{"compound": "trigonal InSnSb", "space_group": "P3m1, trigonal", "system": "[0001] axis strained uniaxially by +1.5%", "method": "OFR2", "volume per atom [Å³/atom]": 29}
{"compound": "tetragonal BaZnTiSe₄", "space_group": "P4/nbm, tetragonal", "method": "DFT (r2SCAN)", "a [angstrom]": 8.288, "c lattice constant [angstrom]": 6.082, "density ρ [g/cm³]": 4.503, "avg. NN distance rNN [angstrom]": 2.555}
{"compound": "PbZnSSe", "space_group": "P63mc", "method": "PET-MAD-S 1.6 (machine-learned potential)", "enthalpy of formation [eV/atom]": -0.6}
{"compound": "trigonal Ca₂MgS₃", "space_group": "P3̄m1, trigonal", "method": "M08-HX", "theoretical direct band gap [eV]": 6.634}
{"compound": "tetragonal magnesium sulphide (MgS)", "space_group": "P4₂/mnm, tetragonal", "method": "HSE06+BSE", "n(589 nm) with excitonic effects": 2.197, "experiment": "MgS (B1, Fm-3m): refractive index = 2.271 (at 589 nm)"}
{"compound": "ilmenite-type magnesium metasilicate", "system": "[0001] axis strained uniaxially by +4.5%", "method": "rigid-ion Morse (force field)", "strain energy Es [meV/atom]": 18.21, "axial stress under uniaxial loading (tensile positive) [GPa]": 13.77}
{"compound": "orthorhombic Sc₅SbP₄", "space_group": "Immm, orthorhombic", "method": "DFT (LDA)", "volume per atom [Å³/atom]": 19}
{"compound": "tetragonal SnGe₆Si", "space_group": "I4̄, tetragonal", "system": "+3% (001) biaxial strain", "method": "DFT (r2SCAN)", "a [angstrom]": 5.927, "c lattice constant [angstrom]": 11.24, "density ρ [g/cm³]": 4.899, "avg. NN distance rNN [angstrom]": 2.492, "minimum first-shell coordination distance d_min of Ge [angstrom]": 2.459, "longest Ge–neighbour distance in the first coordination sphere [angstrom]": 2.643}
{"compound": "rhombohedral CaCd₂ZnSe₄", "space_group": "R3m, rhombohedral", "method": "DFT-PBEsol", "volume per atom [Å³/atom]": 28}
{"compound": "Ti2WRh", "space_group": "P4/mmm", "method": "vdW-DF-cx", "volume per atom [Å³/atom]": 15}
{"compound": "monoclinic ZrGe₂O₆", "space_group": "Cm, monoclinic", "method": "MACE-MPA-0 (machine-learned potential)", "remark": "doubtful", "isotropic shear modulus μ (Hill approximation) [GPa]": 87.32, "Young's modulus (Voigt–Reuss–Hill average) [GPa]": 224.1, "Poisson's ratio (Hill)": 0.283, "aggregate compressional wave velocity VP [km/s]": 7.291, "polycrystalline shear wave velocity [km/s]": 4.011, "Debye temperature from elastic constants [K]": 593.1}
{"compound": "orthorhombic K₃AgO₂", "space_group": "Ibam, orthorhombic", "method": "hybrid DFT (HSE06)", "enthalpy of formation [eV/atom]": -0.9}
{"compound": "trigonal C₃Ge₂Si", "space_group": "P3m1, trigonal", "method": "DFT (r2SCAN)", "theoretical Eg [eV]": 1.8}
{"compound": "Ta2Sn2S7Se", "space_group": "P3m1", "method": "DFT (r2SCAN)", "density of states within about 0.4 eV of the Fermi energy [states/eV per atom]": 0.303}
{"compound": "InGa4P3As2", "space_group": "R3m", "system": "+0.5% uniaxial strain along [11-20]", "method": "DFT-PBEsol", "volume per atom [Å³/atom]": 22}
{"compound": "Sr3CuAg2As3", "space_group": "R32", "system": "at 6 GPa", "method": "hybrid DFT (HSE06)", "softest optical mode frequency at q = 0 (negative if unstable) [cm⁻¹]": 70.92}
{"compound": "cubic TaNiSi", "space_group": "F4̄3m, cubic", "system": "+2% (001) biaxial strain", "method": "MACE-MPA-0 (machine-learned potential)", "remark": "without LO-TO splitting", "highest Γ-point phonon frequency [cm⁻¹]": 311}
{"compound": "tetragonal Zn₄SnSiO₈", "space_group": "I4̄, tetragonal", "method": "DFT-PBEsol", "Debye temperature from elastic constants [K]": 357.8}
{"compound": "tetragonal lithium azide (LiN₃)", "space_group": "I4/mcm, tetragonal", "method": "DFT (r2SCAN)", "electron effective mass m* [m0]": 1.01}
{"compound": "orthorhombic TlIn₄IBr₄", "space_group": "Imm2, orthorhombic", "method": "DFT-PBEsol", "density ρ [g/cm³]": 5.197, "avg. NN distance rNN [angstrom]": 3.250, "a [angstrom]": 4.649, "b-axis lattice constant [angstrom]": 6.590, "c lattice constant [angstrom]": 23.16, "average bond length from I to its 6 closest atoms [angstrom]": 3.363}
{"compound": "orthorhombic Sb₄Se₃", "space_group": "Pnma, orthorhombic", "method": "N12-SX", "theoretical Eg [eV]": 1.9}
{"compound": "monoclinic MgPbSn₄SeS₅", "space_group": "Pm, monoclinic", "method": "MACE-MPA-0 (machine-learned potential)", "remark": "doubtful: the cell and its end members may not have kept one structure", "enthalpy of mixing ΔH_mix from the P2/m end members MgPbSn₄Se₆ and MgPbSn₄S₆ [meV/atom]": -1.818}
{"compound": "tetragonal NbRhZn", "space_group": "I4mm, tetragonal", "method": "DFT (r2SCAN)", "basal-plane resistivity scaling figure of merit (ρ0λ) [10⁻¹⁶ Ω m²]": 15.88, "ρ0 × λ (∥ c) [10⁻¹⁶ Ω m²]": 14.64}
{"compound": "trigonal YTlGeI₆", "space_group": "P312, trigonal", "method": "DFT (r2SCAN)", "volume per atom [Å³/atom]": 44}
{"compound": "orthorhombic NbW₂MoB₄", "space_group": "Amm2, orthorhombic", "method": "hybrid DFT (HSE06)", "volume per atom [Å³/atom]": 10}
{"compound": "hexagonal ZrNi₂Cu₃", "space_group": "P6/mmm, hexagonal", "method": "DFT (r2SCAN)", "enthalpy of formation [eV/atom]": -0.2}
{"compound": "GeAsSe", "space_group": "Pnna", "method": "rVV10", "volume per atom [Å³/atom]": 27, "experiment": "volume = 24.94 Å³/atom (diffraction)"}
{"compound": "monoclinic V₃Zn₆AlGa₂", "space_group": "C2/m, monoclinic", "method": "AM05", "density of states within about 0.4 eV of the Fermi energy [states/eV per atom]": 0.427}
{"compound": "tetragonal Mg₃ZnO₄", "space_group": "P4/mmm, tetragonal", "method": "DFT (r2SCAN)", "volume per atom [Å³/atom]": 9}
{"compound": "tetragonal Cd₂Zn₃S₄Se", "space_group": "I4̄m2, tetragonal", "method": "DFT-PBEsol", "remark": "doubtful", "average high-frequency dielectric constant": 6.606, "mean κ_lat (T = 300 K) [W/mK]": 5.582, "κL perpendicular to c at 300 K [W/mK]": 6.533, "average κL at 300 K (isotopically pure) [W/mK]": 5.751, "long-wavelength index of refraction (isotropic average)": 2.570}
{"compound": "tetragonal diplatinum silicide (Pt₂Si)", "space_group": "I4/mmm, tetragonal", "system": "under +5.4% shear between [110] and [001]", "method": "hybrid DFT (HSE06)", "remark": "without LO-TO splitting", "highest Γ-point phonon frequency [cm⁻¹]": 363}
{"compound": "zinc telluride (ZnTe)", "method": "DD-RSH-CAM", "theoretical Eg [eV]": 2.6, "experiment": "band gap = 2.26 eV (bulk)"}